double perovskite Ba₂MgWO₆ [Fm-3m] / r²SCAN+U / magnetization M: 0.0 μB per atom
Mg₆VO₈ [Fm-3m] / G₀W₀@HSE06 / G0W0/HSE06 lowest spin-allowed direct bandgap: 3.74 eV / splitting between majority- and minority-spin conduction band edges in HSE06-based G0W0: 0.56 eV / QP energy gap Eg from HSE06-based G0W0: 3.74 eV / VBM spin splitting (G0W0, HSE06 starting point): 2.07 eV
CaCrF6 [R-3] / r²SCAN+U / shear elastic modulus: 16 GPa / modulus of elasticity: 33 GPa
CuFeO₃ [R-3] / r²SCAN+U / bulk modulus K: 207 GPa
hexagonal La₂O₃ [P-3m1] / DFT (r2SCAN) / mean atomic volume: 16 A^3/atom [measured: La2O3 (Ia-3): volume 18.62 Å³/atom (diffraction)]
AgGa(SeO₄)₂ [C2/m] / r²SCAN+rVV10 / shear elastic modulus: 32 GPa / modulus of elasticity: 81 GPa
SrCaSi [Pnma] / LAK / magnetization M: 0.0 μB per atom
BaSi₆ON₈ [Imm2] / DFT (r2SCAN) / shear elastic modulus: 110 GPa / modulus of elasticity: 274 GPa